AuCu3In4 [P2/m] was studied in PET-OMAD-S (machine-learned potential), where its cell volume per atom equals 19 Å3/atom.
Within SevenNet-0 (machine-learned potential), NbTiN2 [P4/mmm] is found to have a C44 of 47.45 GPa, a polycrystalline Poisson's ratio ν (Hill average) of 0.352, a longitudinal acoustic velocity (polycrystalline average) of 7.905 km s⁻¹, a polycrystalline transverse sound velocity of 3.778 km s⁻¹ and a Debye temperature (elastic) of 579.9 K.
Within r²SCAN, As3Ga3N4Sb2 [P3m1] (at 2 gigapascals) is found to have a DOS within ~0.4 eV of E_F of 0.318 states/eV per atom.
TaNb2SbO10 [P4mm] was studied in PBEsol, where its formation energy per atom equals -2.3 eV per atom.
Cr2VWMn4 [R-3m] was studied in LDA+SOC, where its DOS within ~0.2 eV of E_F equals 1.349 states/eV per atom.
Within PBEsol, Mn2NiHgAl4 [Pmmm] is found to have a magnetization M of 0.5 μ_B/atom.
Measurements on Se (P3121) find a smallest direct gap of 1.95 eV (at an unstated temperature). Se [P3121] was studied in PBE+D3(BJ), where its theoretical minimum direct band gap equals 0.510 eV.
H2CoO2 [P-3m1] (under biaxial strain of -1% in the (0001) plane) was studied in rev-vdW-DF2 (remark: doubtful: the average over energy may be far from the value at the Fermi level itself, and can even change the other way), where its DOS within ~0.2 eV of E_F equals 0.866 states/eV per atom.
TaW2ReSe8 [Pmm2] was studied in LDA (remark: doubtful: it includes the strain energy of another functional's geometry), where its formation energy per atom equals -0.6 eV per atom.
When K (Im-3m) is measured, the volume is 71.77 Å³/atom (66 K, diffraction). bcc K was studied in AM05, where its cell volume per atom equals 72 Å3/atom.
Within rev-vdW-DF2, GaB5N6 [P-62m] (under biaxial strain of -0.8% in the (11-20) plane) (remark: doubtful) is found to have an electron effective mass m* of 1.00 mₑ.
Re2FeB2 [P4/mbm] was studied in SevenNet-0 (machine-learned potential) (remark: doubtful: it relaxed to a cell whose proportions differ from the given one's by over 8%), where its C44 equals 52.88 GPa, its polycrystalline Poisson's ratio ν (Hill average) equals 0.423, its longitudinal acoustic velocity (polycrystalline average) equals 6.665 km s⁻¹, its polycrystalline transverse sound velocity equals 2.429 km s⁻¹ and its Debye temperature (elastic) equals 381.1 K.
FeCoNi2B2 [Fmm2] was studied in PET-OMat-S (machine-learned potential), where its formation energy per atom equals -0.3 eV per atom.
Within PBEsol, HfTiN2 [P4/mmm] (under biaxial strain of +1.5% in the (001) plane) is found to have a length of lattice vector a of 3.142 angstrom, a unit-cell edge length c of 4.332 angstrom, a density ρ of 9.875 g/cm^3, a mean nearest-neighbour (NN) spacing of 2.166 angstrom, a minimum first-shell distance around Ti of 2.166 angstrom and a first-shell Ti bond distance (max.) of 2.222 angstrom.
SnPt2Te6 [P-3m1] ([0001] axis strained uniaxially by -1.6%) was studied in PBE+D3(BJ), where its length of lattice vector a equals 4.105 angstrom, its unit-cell edge length c equals 15.91 angstrom, its density ρ equals 9.112 g/cm^3, its mean nearest-neighbour (NN) spacing equals 2.804 angstrom, its minimum first-shell distance around Te equals 2.706 angstrom and its first-shell Te bond distance (max.) equals 3.317 angstrom.
Within SCAN, Ti2NbVO8 [Immm] is found to have a magnetization M of 0.2 μ_B/atom.
As measured, LaP (Fm-3m) has a volume of 27.18 Å³/atom (diffraction). rocksalt LaP [Fm-3m] was studied in PET-OMAD-S (machine-learned potential), where its cell volume per atom equals 27 Å3/atom.
MnSe [I-4m2] (under biaxial strain of +1% in the (110) plane) was studied in MACE-MPA-0 (machine-learned potential) (remark: doubtful), where its E_strained − E_unstrained equals 0.696 meV atom⁻¹ and its average in-plane stress (σ_xx + σ_yy)/2 (tensile > 0) equals 0.415 GPa.
Experimentally, unstrained AlP (F-43m) has a band gap of 2.5 eV (300 K). zincblende AlP [F-43m] (+1.5% [110]/[001] shear strain) was studied in r²SCAN, where its theoretical electronic band gap equals 1.9 eV.
Y3LuO6 [R3] (under biaxial strain of +1.2% in the (0001) plane) was studied in PBE (remark: doubtful), where its directional harmonic mean hole mass ⟨1/m_h*⟩⁻¹ equals 1.479 mₑ.
NaFeP2S7 [C2] was studied in PET-OMat-S (machine-learned potential) (remark: without LO-TO splitting), where its highest phonon wavenumber at q = 0 (without LO–TO splitting) equals 563 cm-1.
Within PET-OMat-S (machine-learned potential), B2S2Te [I41md] (at 4.5 gigapascals) is found to have a cell volume per atom of 16 Å3/atom.
Measurements on unstrained CaS (NaCl structure, Fm-3m) find a smallest direct gap of 5.34 eV (2 K, at X). CaS [Fm-3m] (keeping the SrS lattice) was studied in HSE06, where its theoretical minimum direct band gap equals 4.261 eV.
Within MACE-MPA-0 (machine-learned potential), TiCrAlC [P63mc] is found to have a cell volume per atom of 12 Å3/atom.
ScAl2GaO6 [R3] (+3.38% shear strain between [1-100] and [0001]) was studied in LDA (remark: doubtful), where its directional harmonic mean hole mass ⟨1/m_h*⟩⁻¹ equals 3.795 mₑ.
CoSbH3 [Cmcm] was studied in rev-vdW-DF2, where its cell volume per atom equals 11 Å3/atom.
Mn2SeTe [Cm] was studied in PBEsol, where its magnetization M equals 0.0 μ_B/atom.
Measurements on Ga3AlN4 (alloy, P63mc) find a band gap of 3.95 eV (film, 106 nm, 300 K, spectroscopic ellipsometry). Ga3AlN4 [P3m1] (-1.2% biaxial strain in the (10-10) plane) was studied in PBEsol, where its theoretical minimum direct band gap equals 2.385 eV.
Within HSE06@PBE, AgLiCl2 [R-3m] ([0001] axis strained uniaxially by -1%) is found to have a theoretical electronic band gap of 4.2 eV.
Within LDA, SbBN2 [P-3m1] (remark: doubtful: it includes the strain energy of another functional's geometry) is found to have a formation energy per atom of 0.3 eV per atom.
Within PBEsol, Ba3Si6N4O9 [P3] (under biaxial strain of +1.5% in the (0001) plane) is found to have an electron effective mass m* of 0.42 mₑ.
K4CrPtF12 [R-3m] (under biaxial strain of +0.5% in the (0001) plane) was studied in r²SCAN (remark: doubtful), where its DOS within ~0.4 eV of E_F equals 0.209 states/eV per atom and its spin polarization P close to the Fermi level equals 89.80 %.